First-principles data

Calculations on orthorhombic Hf4N2TiZr (space group Cmmm) (superlattice with a 2 + 2 repeat) with r2SCAN yield a density of 10.72 g/cm³, a mean distance to the nearest neighbour of 2.207 Å, a lattice constant a of 4.752 Å, a lattice constant b of 9.088 Å, a lattice constant c of 12.64 Å and a mean distance from Zr to its 2 nearest neighbours of 2.376 Å.

Calculations on hexagonal B2Ti with r2SCAN yield a volume of 8.5 Å³ per atom. Experiment gives it a volume of 8.55 Å³/atom (diffraction).

Calculations on tetragonal SiTi2 (space group P4/nmm) with HSE06 yield a calculated band gap of 0.00 eV.

Calculations on CoCuAuNi2 (space group Pmn21) (2 + 2 superlattice) with PBEsol yield a density of states within about 0.4 eV of the Fermi level of 1.149 states/eV per atom, a spin polarisation near the Fermi level of -46.21 % and a largest spin moment on one atom of 1.754 μB.